Computed values

Crystal  Space group  Case  Functional  Remark  Result  experimental value
ordered Zr₀.₅Ti₀.₅O₂(100) slab  C2/m, monoclinic  5.1 Å thick film  DFT (PBEsol)  -  average distance from each atom to its closest neighbor 1.959 Å; height difference between the highest and lowest nuclei in the film 3.957 Å; minimum nearest-neighbour distance 1.880 Å  -
MoSTe  Cm, monoclinic  -  DFT-LDA  -  calculated energy band gap 0.63 eV  -
ordered MoS₁.₅Te₀.₅  P2₁/m, monoclinic  two-dimensional structure, 2L  PET-MAD-S 1.6+D3(BJ) (machine-learned potential)  -  energy of cleavage 0.49 J/m²  -
Sr₃ZrHf₂O₉  Cmmm, orthorhombic  -  DFT (PBEsol)  -  calculated density 6.825 g/cc; average distance from each atom to its closest neighbor 2.214 Å; lattice parameter along the a axis 5.811 Å; unit cell dimension b 17.43 Å; lattice parameter c 4.108 Å; avg. distance from Hf to its 6 NNs 2.050 Å  -
chalcopyrite ZGP  I-42d, tetragonal  -  CHGNet 0.3.0 (machine-learned potential)  -  mean atomic volume 20.5 Å³ per atom  volume = 20.05 Å³/atom (diffraction)
L12 TaCo₃(111) slab  -  8.3 Å thick film  WC  -  work function Φ 4.68 eV  -
wurtzite GaP  P63mc  (10-10) surface, 9.9 Å film  HSE06@PBE  -  electron affinity (EA) 3.53 eV  GaP (cubic, F-43m): electron affinity = 3.8 eV
Ca2Sn2SiGeO10  C2  -  rigid-ion Morse (force field)  -  bulk modulus K 115 GPa  -
ordered Sc₀.₂₅In₀.₇₅N  Pm-3m, cubic  neutral H in an interstitial position, pure-element reservoirs, 32-atom supercell  DFT (PBE)  doubtful: it includes the strain energy of another functional's geometry  formation energy E_f 1.57 eV  -
GST-124 (GeSb₂Te₄)  R3m, rhombohedral  two-dimensional structure, thickness 1 layer  rev-vdW-DF2  -  average distance from each atom to its closest neighbor 2.980 Å; z_max − z_min of the atomic positions 11.15 Å; lattice parameter along the a axis 4.235 Å  -
rutile tungsten(IV) oxide(100) slab  P4₂/mnm, tetragonal  10.0 Å thick film  PET-OMAD-S (machine-learned potential)  -  specific surface energy 1.65 J/m²  -
hcp Li  P63/mmc  (0001) surface, 20.0 Å film  DFT-LDA  -  D(E) averaged from about 0.2 eV below to about 0.2 eV above EF 0.513 states/eV per atom  -
ε-titanium dihydride(101) slab  -  5.0 Å thick film  DFT (PBE)  -  work function Φ 4.13 eV  -
caesium hexafluoroantimonate (CsSbF₆)  R-3, rhombohedral  -  r2SCAN meta-GGA  doubtful  mean atomic volume 17.8 Å³ per atom  volume = 18.62 Å³/atom (diffraction)
bismuth oxytelluride (Bi₂O₂Te)  I4/mmm, tetragonal  substitutional P impurity at the O site, 25% P doping  DFT (PBEsol)  -  lattice parameter along the a axis 4.117 Å; lattice parameter c 12.80 Å; average nearest-neighbor distance at the 4-coordinate dopant site 2.584 Å; relative change in volume per atom 9.163 %  -
NaBiS2  R-3m  (11-20) surface, 8.0 Å film  r²SCAN+D3(BJ)  doubtful: it includes the strain energy of another functional's geometry  specific surface energy 0.58 J/m²  -
Hf₃Sb  P6₃/mmc, hexagonal  -  DFT (PBEsol)  -  D(E) averaged from about 0.2 eV below to about 0.2 eV above EF 1.204 states/eV per atom  -
silicon dioxide (SiO₂)  -  (0001)-cut slab, ~9 Å thick  HSE06@PBE  -  electron affinity (EA) 4.11 eV  -
ZB indium(III) arsenide  -  neutral In interstitial, periodic cell with 32 atoms  DFT (PBE)  -  maximum atomic displacement in the host lattice 0.130 Å  -
ordered Sc₀.₅Al₀.₅N  R3m, rhombohedral  neutral missing Al atom, periodic cell with 28 atoms  DFT-LDA  -  calculated max. energy gap near EF 2.377 eV; calculated electronic gap between occupied and empty levels 0.335 eV  -
calcite-type scandium orthoborate  -  -  DFT (PBE)  -  lattice parameter along the a axis 4.801 Å; lattice parameter c 15.47 Å  a = 4.759, c = 15.321 Å (calcite type)
Nb₂Co₂NiPtSi₄  C222, orthorhombic  -  DFT (PBEsol)  -  calculated density 8.426 g/cc; average distance from each atom to its closest neighbor 2.338 Å; lattice parameter along the a axis 5.138 Å; unit cell dimension b 10.00 Å; lattice parameter c 5.136 Å; avg. distance from Ni to its 4 NNs 2.198 Å  -
GeSi₂O₆  C2, monoclinic  neutral missing Ge atom, periodic cell with 36 atoms  DFT (PBE)  -  total spin moment per cell 3.999 Bohr magnetons; largest atomic spin magnetic moment 0.738 Bohr magnetons  -
ordered Si₀.₅Ge₀.₅  P6₃/mmc, hexagonal  neutral missing Ge atom, 32-atom supercell, Ge-rich conditions  DFT (PBE)  doubtful: it includes the strain energy of another functional's geometry  formation energy E_f 2.78 eV  -